First-principles data

SrO (strontium monoxide) (No. 194), initialized in the wurtzite phase; WC (remark: doubtful: it includes the strain energy of another functional's geometry); relative energy (rocksalt phase = 0): 75.68 meV atom⁻¹
Au-Ag compound Au4Ag (No. 12); EAM (force field); average volume per atom: 17 A^3/atom
strontium ruthenium iridium oxide (SrRuIrO6) (No. 149); r2SCAN (remark: doubtful); C44: 37.66 GPa; largest atomic spin magnetic moment: 1.436 μB; Poisson's ratio (Voigt–Reuss–Hill average): 0.327; longitudinal sound velocity vl (polycrystalline): 4.960 km s⁻¹; polycrystalline shear wave velocity: 2.513 km s⁻¹; elastic Debye temperature θD: 349.1 K
NbAu2 (I4/mmm); optB88-vdW (remark: without LO-TO splitting); top zone-centre optical mode: 185 cm-1
Ag2CuAl9 (P-3m1); WC (remark: doubtful); near-Fermi-level density of states (DOS, window half-width ≈ 0.4 eV): 0.321 states/eV per atom
CSi7Sn2 (No. 160), (0001) biaxial strain, ε = +0.75%; r2SCAN; lowest optical-branch frequency at the BZ center (negative for an imaginary mode): 53.39 cm-1
Be2SeTe (I-42d); LDA (remark: doubtful); me*: 0.32 m_e
Ti3MoCu2 (P-3m1); HSE06; computed band gap: 0.0 eV
A15-type GeV3; HSE12s; lowest optical-branch frequency at the BZ center (negative for an imaginary mode): 129.5 cm-1
AgCl6NaPbSn (No. 146); HSE06; computed band gap: 4.1 eV
potassium gold phosphide (KAu2P2) (No. 139); PET-MAD-S 1.6 (machine-learned potential); formation energy per atom: -0.2 eV per atom
silver copper aluminum sulfide (AgCuAl2S4) (No. 121); HSE06; computed band gap: 2.6 eV
MgCdZnO3 (P-3m1); vdW-DF2; average volume per atom: 12 A^3/atom
lanthanum yttrium sulfide (LaYS2) (No. 166); r2SCAN; formation energy per atom: -2.4 eV per atom
copper tin antimonide (CuSn2Sb) (No. 160); PET-OMAD-S (machine-learned potential); lowest optical-branch frequency at the BZ center (negative for an imaginary mode): 79.14 cm-1
ordered InSe0.25S0.75 (No. 8); r²SCAN+D3(BJ); theoretical density: 4.816 g/cm3; average nearest-neighbor distance ⟨dNN⟩: 2.539 Å; unit-cell edge length a: 16.64 Å; b lattice parameter: 3.916 Å; lattice parameter c: 6.776 Å; angle between the a and c axes of the conventional cell: 97.78 °
Se2Te (No. 12), uniaxial strain ∥ [001]: -1%; r²SCAN+D3(BJ) (remark: without LO-TO splitting); top zone-centre optical mode: 229 cm-1
ordered Ge0.5Si0.5C (No. 187), +1% axial strain along [11-20] at fixed cross-section; rev-vdW-DF2; E_strained − E_unstrained: 2.092 meV atom⁻¹; uniaxial normal stress (compression negative): 4.577 GPa
ZnCd4S2Te3 (R3m); PBEsol; formation energy per atom: -0.4 eV per atom
NiS (nickel sulphide) (No. 225); HSE06; near-Fermi-level density of states (DOS, window half-width ≈ 0.4 eV): 0.501 states/eV per atom; frequency of the highest optical mode at Γ in the computed cell: 300.5 cm-1
cubic spinel Ge2N4Si, (111) biaxial strain, ε = +3%; PET-OMat-S (machine-learned potential); E_strained − E_unstrained: 30.37 meV atom⁻¹; average of the two in-plane principal stresses (tension taken as positive): 15.94 GPa
GaGe2Sb (No. 122), at 6 gigapascals; HSE06; average volume per atom: 24 A^3/atom
NaBaYWO6 (F-43m); HSE06; computed lowest direct bandgap: 3.967 eV
NaCl-type stannous selenide; Hartree-Fock+SOC; average volume per atom: 32 A^3/atom [measured: volume = 27.27 Å³/atom (diffraction)]
HgZn3Te2S2 (Cm); PBEsol (remark: doubtful: the gap is so narrow that the bands may be inverted); orientationally averaged effective hole mass (harmonic average): 0.155 m_e
Rh3Sb (No. 221), (001) biaxial strain, ε = -2.4%; PET-OMat-S (machine-learned potential) (remark: without LO-TO splitting); top zone-centre optical mode: 233 cm-1
orthorhombic CuO2Sr, (010) biaxial strain, ε = -3%; r2SCAN (remark: doubtful: a missing or small moment may come from starting with too little spin, or none); near-Fermi-level density of states (DOS, window half-width ≈ 0.2 eV): 0.173 states/eV per atom
Li3SbSe2Te2 (No. 35); HISS (remark: without LO-TO splitting); top zone-centre optical mode: 358 cm-1
Ta-Mo-Cu-Pt compound TaMoCuPt (No. 47); PBEsol; average volume per atom: 15 A^3/atom
WPtRh (P4/nmm); PET-OMat-S (machine-learned potential); average volume per atom: 15 A^3/atom
CSi7 (No. 115), (110) biaxial strain, ε = -0.8%; mBEEF; near-Fermi-level density of states (DOS, window half-width ≈ 0.2 eV): 0.021 states/eV per atom; E_strained − E_unstrained: 1.594 meV atom⁻¹; average of the two in-plane principal stresses (tension taken as positive): -1.830 GPa
potassium strontium osmium oxide (K2SrOsO6) (No. 225); MACE-MPA-0 (machine-learned potential) (remark: without LO-TO splitting); top zone-centre optical mode: 820 cm-1